DFT results

We ran r2SCAN+rVV10 on Ag$_3$Sn (P6$_3$/mmc, hexagonal) and found that its bulk modulus K is 96 GPa.

We ran r2SCAN meta-GGA on Cs$_4$Sn$_2$Br$_3$Cl$_9$ (P4mm, tetragonal) and found that its bulk modulus K is 12 GPa.

When Hf$_2$TiPt$_3$Zn$_3$ (P6$_3$/mmc, hexagonal) is calculated with r2SCAN meta-GGA, the bulk modulus K is 162 GPa.

When TiVO$_4$ (C2/m, monoclinic) is calculated with r2SCAN+U, the bulk modulus K is 177 GPa.

When CuZn$_2$ScO$_4$ (P$\bar{3}$m1, trigonal) is calculated with r2SCAN meta-GGA, the bulk modulus K is 150 GPa.

We ran r2SCAN meta-GGA on Nb$_{19}$Ge$_5$ (P$\bar{3}$, trigonal) and found that its bulk modulus K is 182 GPa.

When MgTiTeO6 (P42nm) is calculated with r2SCAN+U, the bulk modulus K is 185 GPa.

When Mg$_4$CuAg$_3$Sb$_4$ (Cc, monoclinic) is calculated with r2SCAN meta-GGA, the bulk modulus K is 65 GPa.

We ran DFT-LDA on Ba4As3 (I-43d) and found that its bulk modulus K is 38 GPa.

When Pt$_2$ThSe$_4$ (P4/mnc, tetragonal) is calculated with r2SCAN meta-GGA, the bulk modulus K is 75 GPa.

We ran r2SCAN meta-GGA on C49 titanium disilicide (Cmcm, orthorhombic) and found that its bulk modulus K is 135 GPa. Experimentally, TiSi2 (Fddd) has a bulk modulus of 148.9 GPa (single crystal, Hill average of Nakamura's measured elastic constants).

We ran DFT (PBEsol) on Li7MgCu4Ge4 (P-43m) and found that its bulk modulus K is 69 GPa.

When KCd$_4$P$_3$ (R$\bar{3}$m, rhombohedral) is calculated with r2SCAN+rVV10, the bulk modulus K is 47 GPa.

We ran r2SCAN+rVV10 on Sc$_3$Se$_4$ (C2/m, monoclinic) and found that its bulk modulus K is 61 GPa.

When CuO (P21/c) is calculated with r2SCAN+U, the bulk modulus K is 144 GPa.

When Ag$_4$Ni$_2$TeO$_7$ (C2, monoclinic) is calculated with r2SCAN+U, the bulk modulus K is 90 GPa.